Calculated properties

ordered PbTe0.75Se0.25 [R3m, #160]; DFT (PBEsol); enthalpy of formation: -0.40 eV/atom
Ba3Ru2SnO9 [Cmmm]; DFT (PBE); density of states N(E) averaged over approximately E_F ± 0.4 eV: 0.342 states/eV per atom; spin polarisation near the Fermi level: -18.29 %
SnSi2Ge3 [C2221]; PET-MAD-S 1.6 (machine-learned potential); volume per atom: 23.6 Å³/atom
Nb2O3Se [P3m1, #156], (0001) biaxial strain, ε = +3%; DFT-LDA; density of states N(E) averaged over approximately E_F ± 0.2 eV: 0.989 states/eV per atom
wurtzite zinc telluride [P63mc, #186], pressure: 6 GPa; DFT (PBEsol); calculated smallest valence-to-conduction band gap at the same k-point: 1.627 eV; vs experiment: ZnTe (P63mc): band gap 2.3 eV (nanostructure, micro-photoluminescence of single nanowires at room temperature)
delta-titanium hydride [Fm-3m, #225], under uniaxial strain of -2.4% in the [111] direction; SCAN; density of states N(E) averaged over approximately E_F ± 0.2 eV: 0.429 states/eV per atom; average electron speed at the Fermi level: 2.232 10⁵ m/s; strain energy: -2.299 meV per atom; uniaxial stress (tension positive): 1.815 GPa
HfNbS3Te [P3m1, #156], pressure: 0.5 GPa; r²SCAN+D3(BJ); density of states N(E) averaged over approximately E_F ± 0.2 eV: 0.543 states/eV per atom
Au3Sn [Pm-3m]; WC (remark: doubtful); average electron speed at the Fermi level: 8.648 10⁵ m/s